Within HSE, Ta2Nb4FeIr (Pm) is found to have a calculated electronic band gap of 0.0 eV.
Fe5Ir4 (I4/mmm) (+2.4% shear strain between [110] and [001]) was studied in HSE (remark: not the ground state), where its calculated electronic band gap equals 0.0 eV.
Within DD-r2SCANH, carbon oxysulfide (R3m, no. 160) (at 6 GPa) is found to have a calculated electronic band gap of 6.7 eV.
Within HSE, V3Hf4Ga (Pmmm, no. 47) is found to have a calculated electronic band gap of 0.0 eV.
Na2YSbTe4 (P2/m, no. 10) was studied in HSE, where its calculated electronic band gap equals 1.4 eV.
Within HSE, NbV3Mo2Si2 (Pmm2, no. 25) (+1% uniaxial strain along [010]) is found to have a calculated electronic band gap of 0.0 eV.
indium(III) fluoride (R-3c, no. 167) (-1% biaxial strain in the (0001) plane) was studied in DFT-LDA, where its calculated electronic band gap equals 3.9 eV. When unstrained InF3 (R-3c) is measured, the band gap is 8.2 eV.
Within AM05, CsMg4PAs2 (P4/mmm, no. 123) is found to have a calculated electronic band gap of 1.4 eV.
Within HSE06+D3, WMoSe4 (P-6m2) (P-6m2 order with 0% unlike pairs) is found to have a calculated electronic band gap of 1.5 eV. Measurements on Mo0.5W0.5Se2 (monolayer, P63/mmc) find an optical gap of 1.57 eV (monolayer, 300 K, photoluminescence).
PbB2ZrO6 (R-3, no. 148) (at 8 GPa) was studied in HSE, where its calculated electronic band gap equals 5.3 eV.
Within GGA-PBEsol, ScTiHf2Pd12 (I4/mmm, no. 139) (-1.5% uniaxial strain along [100]) is found to have a calculated electronic band gap of 0.0 eV.
Within HSE, NiPtAl2 (P4/mmm, no. 123) is found to have a calculated electronic band gap of 0.0 eV.
Within vdW-DF3-opt2, Ti2VMo2 (R-3m, no. 166) (at 2 GPa) is found to have a calculated electronic band gap of 0.0 eV.
Within GGA-PBEsol, Nb4W2CoAl (R-3m, no. 166) is found to have a calculated electronic band gap of 0.0 eV.
ordered Si0.5Ge0.4Sn0.1 (Imm2, no. 44) (+1.2% uniaxial strain along [001]) was studied in HSE, where its calculated electronic band gap equals 0.7 eV.
YbAu3B2 (P6/mmm) (on the lattice of YbRh3B2) was studied in MS2 (remark: 4f levels left out), where its calculated electronic band gap equals 0.0 eV.
C4H4O2 (P2_1, no. 4) (+2% biaxial strain in the (001) plane) was studied in DD-RSH-CAM, where its calculated electronic band gap equals 7.5 eV.
chromium mononitride (I4/mmm, no. 139) (+2% biaxial strain in the (110) plane) was studied in optB86b-vdW, where its calculated electronic band gap equals 0.0 eV.
La2SbSe (Fd-3m, no. 227) (+1.2% biaxial strain in the (001) plane) was studied in HSE, where its calculated electronic band gap equals 0.0 eV.
Within rev-vdW-DF2, zinc selenate (I4_1/a, no. 88) (-0.75% uniaxial strain along [100]) is found to have a calculated electronic band gap of 2.1 eV.
Within OFR2, Mo2WRu4Co (C2/m, no. 12) (at 5 GPa) is found to have a calculated electronic band gap of 0.0 eV.
Within HSE06+D3(BJ), C10H18Br2N4S2Sn (P-1, no. 2) is found to have a calculated electronic band gap of 4.6 eV.
Na4CdAs2 (R-3m) (+2.4% biaxial strain in the (0001) plane, other dimensions held) was studied in GW (G0W0@r2SCAN), where its calculated electronic band gap equals 1.4 eV.
Ga3Al3N5As (Pmm2) was studied in GGA-PBEsol, where its calculated electronic band gap equals 0.0 eV.
Within DD-RSH-CAM, Si3H10Cl2N2O4 (P-1, no. 2) is found to have a calculated electronic band gap of 8.8 eV.
In3AsSb2 (Cm) (-0.8% uniaxial strain along [010]) was studied in GGA-PBEsol, where its calculated electronic band gap equals 0.0 eV.
Within MS2, B8 aluminium phosphide is found to have a calculated electronic band gap of 0.0 eV. Experiment gives AlP (zincblende, F-43m) a band gap of 2.43 eV (300 K, indirect).
Within GGA-PBEsol, InGa3Al4N2P6 (Cm, no. 8) (+3.6% shear strain between [100] and [010]) is found to have a calculated electronic band gap of 0.0 eV.
NbSn (R-3m, no. 166) was studied in GGA-PBEsol, where its calculated electronic band gap equals 0.0 eV.
K2HfBr5I (I4mm, no. 107) was studied in HSE, where its calculated electronic band gap equals 3.7 eV.
CrNi3S4 (P-43m, no. 215) was studied in WC, where its calculated electronic band gap equals 0.0 eV.
Within r²SCAN, neptunium (Im-3m, no. 229) is found to have a calculated electronic band gap of 0.0 eV. Experimentally, Np (phase not stated) has a band gap of 0 eV (metallic, no gap).